First-principles data

TaWN (tantalum tungsten nitride) (P3m1) by WC => mean density of states in a window of roughly ±0.2 eV centred on EF 0.572 states/eV per atom, mean magnitude of the group velocity on the Fermi surface 6.418 10⁵ m/s
CaPd2Si2 (calcium palladium silicide) (I4/mmm) by PBEsol => mean density of states in a window of roughly ±0.2 eV centred on EF 0.520 states/eV per atom, modulus of rigidity (Hill average) 46.45 GPa, E_VRH 123.1 GPa, elastic tensor component C11 173.5 GPa, elastic tensor component C12 69.47 GPa, elastic tensor component C13 96.87 GPa
Nb (Im-3m), at 4 GPa by PBEsol => mean density of states in a window of roughly ±0.2 eV centred on EF 1.490 states/eV per atom, mean magnitude of the group velocity on the Fermi surface 5.743 10⁵ m/s
Ti2NbC2N (I4mm) by r2SCAN => mean density of states in a window of roughly ±0.2 eV centred on EF 0.341 states/eV per atom, modulus of rigidity (Hill average) 208.0 GPa, E_VRH 502.8 GPa, elastic tensor component C11 566.1 GPa, elastic tensor component C12 172.8 GPa, elastic tensor component C13 135.1 GPa
beta-LiPb (Pm-3m) by MS2 => mean density of states in a window of roughly ±0.2 eV centred on EF 0.327 states/eV per atom, mean magnitude of the group velocity on the Fermi surface 14.66 10⁵ m/s
AlNbC2 (aluminum niobium carbide) (P-6m2) by PBE => mean density of states in a window of roughly ±0.2 eV centred on EF 0.123 states/eV per atom
intermetallic RhCuAl2 (P4/mmm) by WC => mean density of states in a window of roughly ±0.2 eV centred on EF 0.292 states/eV per atom, mean magnitude of the group velocity on the Fermi surface 7.413 10⁵ m/s
L12 LuAl3 by WC => mean density of states in a window of roughly ±0.2 eV centred on EF 0.321 states/eV per atom, mean magnitude of the group velocity on the Fermi surface 7.489 10⁵ m/s
LuPd2Sn (Fm-3m) by PBEsol => mean density of states in a window of roughly ±0.2 eV centred on EF 0.438 states/eV per atom, mean magnitude of the group velocity on the Fermi surface 5.716 10⁵ m/s, modulus of rigidity (Hill average) 31.91 GPa, E_VRH 88.65 GPa, elastic tensor component C11 155.6 GPa, elastic tensor component C12 121.8 GPa
intermetallic Li3Cu (Pm-3m) by PBEsol => mean density of states in a window of roughly ±0.2 eV centred on EF 0.367 states/eV per atom, modulus of rigidity (Hill average) 12.49 GPa, E_VRH 32.61 GPa, elastic tensor component C11 35.51 GPa, elastic tensor component C12 24.10 GPa, elastic tensor component C44 20.96 GPa
hcp Ag, +1% (0001) biaxial strain by PBE => mean density of states in a window of roughly ±0.2 eV centred on EF 0.294 states/eV per atom, mean magnitude of the group velocity on the Fermi surface 13.05 10⁵ m/s, free-carrier plasma energy averaged over all directions 8.821 eV, intraband plasma energy for polarisation parallel to the basal plane 8.784 eV, ħω_p,c 8.894 eV, product of resistivity and electron mean free path, averaged over directions 8.654 10⁻¹⁶ Ω m² [experimental value: unstrained Ag (Fm-3m): plasma energy = 9.1 eV (300 K, infrared Drude fit), plasma energy = 9.01 eV (from infrared optical properties); unstrained Ag (phase not stated): plasma energy = 9.01 eV (Drude fit to measurements, epsilon infinity taken as 1)]
intermetallic Ti2Li (P63/mmc) by PBEsol => mean density of states in a window of roughly ±0.2 eV centred on EF 1.534 states/eV per atom, spin polarisation in the vicinity of the Fermi level -3.73 %, modulus of rigidity (Hill average) 27.62 GPa, E_VRH 73.72 GPa, elastic tensor component C11 107.9 GPa, elastic tensor component C12 53.75 GPa
Li (Fm-3m) by PBE => mean density of states in a window of roughly ±0.2 eV centred on EF 0.499 states/eV per atom, mean magnitude of the group velocity on the Fermi surface 7.940 10⁵ m/s, modulus of rigidity (Hill average) 5.63 GPa, E_VRH 14.87 GPa, elastic tensor component C11 16.30 GPa, elastic tensor component C12 12.61 GPa [experimental value: Li (bcc, Im-3m): shear modulus = 4.24 GPa (298 K), Young's modulus = 11 GPa (298 K)]
kotulskite (PdTe) (P63/mmc), under biaxial strain of +1.5% in the (0001) plane, other dimensions fixed by PBEsol => mean density of states in a window of roughly ±0.2 eV centred on EF 0.508 states/eV per atom, mean magnitude of the group velocity on the Fermi surface 5.930 10⁵ m/s, free-carrier plasma energy averaged over all directions 5.931 eV, intraband plasma energy for polarisation parallel to the basal plane 5.460 eV, ħω_p,c 6.775 eV, product of resistivity and electron mean free path, averaged over directions 9.586 10⁻¹⁶ Ω m²
A15 V3Ir by revPBE => mean density of states in a window of roughly ±0.2 eV centred on EF 0.659 states/eV per atom
TaRuN (tantalum ruthenium nitride) (P4/nmm) by PBEsol => mean density of states in a window of roughly ±0.2 eV centred on EF 0.718 states/eV per atom, modulus of rigidity (Hill average) 165.9 GPa, E_VRH 424.6 GPa, elastic tensor component C11 555.0 GPa, elastic tensor component C12 281.8 GPa, elastic tensor component C13 195.8 GPa
intermetallic Mo3Ru2Al (P4/mmm) by r2SCAN => mean density of states in a window of roughly ±0.2 eV centred on EF 0.713 states/eV per atom, free-carrier plasma energy averaged over all directions 6.072 eV, intraband plasma energy for polarisation parallel to the basal plane 7.006 eV, ħω_p,c 3.528 eV, product of resistivity and electron mean free path, averaged over directions 7.761 10⁻¹⁶ Ω m², basal-plane ρλ 5.838 10⁻¹⁶ Ω m²
CaNi2P2 (calcium nickel phosphide) (I4/mmm), in the CaNi2Si2 lattice by PBEsol => mean density of states in a window of roughly ±0.2 eV centred on EF 0.479 states/eV per atom
SrZn2Sb2 (P-3m1), +4.5% biaxial strain in the (0001) plane by LAK (remark: doubtful) => mean density of states in a window of roughly ±0.2 eV centred on EF 0.043 states/eV per atom
alpha-Ta2C (P-3m1), uniaxial strain ∥ [0001]: +2% by PBEsol => mean density of states in a window of roughly ±0.2 eV centred on EF 0.227 states/eV per atom, product of resistivity and electron mean free path, averaged over directions 24.60 10⁻¹⁶ Ω m², basal-plane ρλ 26.09 10⁻¹⁶ Ω m², (ρλ)_c 22.08 10⁻¹⁶ Ω m², strain energy per atom 7.539 meV/atom, longitudinal stress in uniaxial tension (+) or compression (−) 8.564 GPa
HfZr2CN2 (P-3m1) by r2SCAN => mean density of states in a window of roughly ±0.2 eV centred on EF 0.270 states/eV per atom, modulus of rigidity (Hill average) 172.5 GPa, E_VRH 420.2 GPa, elastic tensor component C11 476.3 GPa, elastic tensor component C12 128.5 GPa, elastic tensor component C13 145.9 GPa
ordered AlP0.5Sb0.5 (R3m), in the Al2PAs lattice by LDA => mean density of states in a window of roughly ±0.2 eV centred on EF 0.040 states/eV per atom
211 MAX phase Ti2AlC by vdW-DF => mean density of states in a window of roughly ±0.2 eV centred on EF 0.341 states/eV per atom
YPt5 (P6/mmm) by PBEsol => mean density of states in a window of roughly ±0.2 eV centred on EF 0.685 states/eV per atom, free-carrier plasma energy averaged over all directions 5.301 eV, intraband plasma energy for polarisation parallel to the basal plane 4.650 eV, ħω_p,c 6.409 eV, product of resistivity and electron mean free path, averaged over directions 9.588 10⁻¹⁶ Ω m², basal-plane ρλ 12.47 10⁻¹⁶ Ω m²
intermetallic MoAl2 (P4/mmm) by r2SCAN => mean density of states in a window of roughly ±0.2 eV centred on EF 0.459 states/eV per atom, mean magnitude of the group velocity on the Fermi surface 4.428 10⁵ m/s, free-carrier plasma energy averaged over all directions 3.930 eV, intraband plasma energy for polarisation parallel to the basal plane 4.063 eV, ħω_p,c 3.651 eV, product of resistivity and electron mean free path, averaged over directions 15.76 10⁻¹⁶ Ω m²
AlB2-type YB2 (P6/mmm), +2% uniaxial strain along [11-20] by PW91 => mean density of states in a window of roughly ±0.2 eV centred on EF 0.316 states/eV per atom, mean magnitude of the group velocity on the Fermi surface 6.021 10⁵ m/s
MoH2 (molybdenum hydride) (Fm-3m) by r2SCAN => mean density of states in a window of roughly ±0.2 eV centred on EF 0.389 states/eV per atom, mean magnitude of the group velocity on the Fermi surface 5.901 10⁵ m/s, modulus of rigidity (Hill average) 97.52 GPa, E_VRH 254.8 GPa, free-carrier plasma energy averaged over all directions 7.335 eV, product of resistivity and electron mean free path, averaged over directions 5.804 10⁻¹⁶ Ω m²
HfMoN (hafnium molybdenum nitride) (P3m1) by PW91 => mean density of states in a window of roughly ±0.2 eV centred on EF 0.324 states/eV per atom, mean magnitude of the group velocity on the Fermi surface 5.506 10⁵ m/s
Ga (Cmce), +1.8% shear strain between [010] and [001] by LDA => mean density of states in a window of roughly ±0.2 eV centred on EF 0.213 states/eV per atom, mean magnitude of the group velocity on the Fermi surface 7.941 10⁵ m/s, strain energy per atom 0.850 meV/atom, shear stress 0.824 GPa
HfMoCO (P3m1), in the HfMoCN lattice by PW91 => mean density of states in a window of roughly ±0.2 eV centred on EF 0.442 states/eV per atom, mean magnitude of the group velocity on the Fermi surface 2.430 10⁵ m/s
intermetallic CuIr (P-3m1), in the RuIr lattice by PBE => mean density of states in a window of roughly ±0.2 eV centred on EF 0.940 states/eV per atom, mean magnitude of the group velocity on the Fermi surface 3.826 10⁵ m/s
C40 TaSi2 (P6222) by PBEsol => mean density of states in a window of roughly ±0.2 eV centred on EF 0.366 states/eV per atom, modulus of rigidity (Hill average) 151.7 GPa, E_VRH 362.4 GPa, elastic tensor component C11 383.7 GPa, elastic tensor component C12 82.80 GPa, elastic tensor component C13 92.67 GPa [experimental value: shear modulus = 151 GPa (295 K, resonant ultrasound spectroscopy), Young's modulus = 337 GPa (293 K), C11 = 375.3 GPa (resonant ultrasound spectroscopy), C12 = 78.4 GPa (resonant ultrasound spectroscopy), C13 = 90.1 GPa (resonant ultrasound spectroscopy)]